MnCu2Ga (space group Fm-3m) by RPA@PBEsol (remark: doubtful: it includes the strain energy of another functional's geometry) → energy of formation -0.13 eV per atom
2H-CuYO$_2$, biaxial ε$_∥$ = +1%, (0001) plane by DD-PBE0 → calculated smallest direct gap 4.457 eV
Hg$_3$Cd$_3$Se$_2$S$_4$ (space group Cm) by HSE06 → volume 26.9 Å³ per atom
AlTlLi$_2$Se$_4$ (space group I$\bar{4}$) by GGA-PBEsol → lowest optical phonon at the zone centre (negative if imaginary) 54.12 cm⁻¹, mean electronic relative permittivity 6.634, long-wavelength refractive index (mean over directions) 2.576
Pb4S2SeTe (space group Cm) by optB88-vdW (remark: doubtful: it relaxed to a cell whose proportions differ from the given one's by over 8%) → calculated band gap 0.90 eV
Rh$_2$WMg (space group P4/mmm) by PET-OMat-S (machine-learned potential) → shear modulus (Hill average) 89.33 GPa, Young's modulus (Hill average) 227.2 GPa, elastic constant C11 312.7 GPa, elastic constant C12 91.81 GPa, elastic constant C13 119.4 GPa, elastic constant C33 216.9 GPa
Ga5As2Sb3 (space group I-4m2) by HISS+SOC → calculated band gap 0.88 eV
TlPS$_3$ (space group Immm) by r²SCAN → lattice constant a 6.981 Å, lattice constant b 8.075 Å, lattice constant c 9.080 Å, density 4.302 g/cm³, mean distance to the nearest neighbour 2.287 Å [measured: a = 6.892, b = 7.932, c = 9.019 Å (diffraction, on the paper's own axes)]
Cu$_2$BaO$_3$ (space group Cmmm) by GGA-PBEsol → lowest optical phonon at the zone centre (negative if imaginary) 90.78 cm⁻¹
Nb6RhAu (space group Pm-3) by LDA → volume 16.6 Å³ per atom
Mg2GeO4 (space group P-3m1) by r2SCAN+D3(BJ) → mean electron mass 0.40 electron masses
Pt$_2$NbSe$_3$Te$_3$ (space group P3m1) by BEEF-vdW → energy of formation -0.34 eV per atom